Crystal; Symmetry; Case; Functional; Remark; Result; observed
NaW3O9; P-3m1; wavelength: 633, thickness: 10; r2SCAN; -; "minimum plasma energy over polarizations 4.08 eV; photon-energy span of the optically clear window above the lowest-lying plasmon mode 1.40 eV; 633 nm reflectivity 1 %; negative of the ratio of the real to the imaginary part of the permittivity at 633 nm 0.00; CIE 1976 lightness (L*) 30; CIE a* -5"; -
Sc5Si3; P63/mcm; -; r2SCAN; -; E_f -0.81 eV/atom; formation enthalpy -719.1 kJ/mol (solute-solvent drop calorimetry at 1473 K)
NaZn2ReN4; P-1; -; r2SCAN; -; E_f -0.22 eV/atom; -
Tl2Sb; P-62m; -; isotropic Eliashberg theory in r2SCAN; -; superconducting Tc within the isotropic approximation to Eliashberg theory 2.8 K; -
GeIBr; F-43m; -; r2SCAN+rVV10; -; "theoretical density 4.68 g cm⁻³; decomposition energy ΔEd (compound minus competing phases) 18 meV per atom; atomization energy per atom 2.75 eV/atom"; -
Li2GeSiO5; P1; -; HSE06; -; computed band gap 5.67 eV; -
CsCl-type PdAl; -; -; r2SCAN, for the best-conducting or the mean polarisation; -; Epl of the lowest plasmon mode (best-conducting or average polarization) 2.38 eV; -
Li2TbAl; Fm-3m; -; PBEsol; 4f moments left out; magnetic moment 0.00 μB/atom; -
NaCl-type KI; -; -; r2SCAN+rVV10; -; magnetic moment 0.00 μB/atom; -
LaIr2Al; R-3m; -; r2SCAN; -; V/N 18.3 Å3/atom; -
ReTeS; F-43m; -; r2SCAN; -; magnetic moment 0.00 μB/atom; -
CaZr2N3; P-3m1; -; r2SCAN; -; V/N 12.8 Å3/atom; -
BaPd2; P63/mmc; -; r2SCAN; -; magnetic moment 0.00 μB/atom; -
Ag2ZnSnO4; Pna21; -; r2SCAN+rVV10; -; "theoretical density 6.66 g cm⁻³; decomposition energy ΔEd (compound minus competing phases) 168 meV per atom; atomization energy per atom 3.90 eV/atom"; -
LiMg2IO6; R3; -; r2SCAN, of the electrons alone, at long wavelengths; -; "refr. index 1.758; birefringence 0.016"; -
Cu4Zr3Te8; P3m1; -; r2SCAN; -; "theoretical density 6.36 g cm⁻³; atomization energy per atom 3.94 eV/atom; density of states at the Fermi energy 0.10 per eV per atom"; -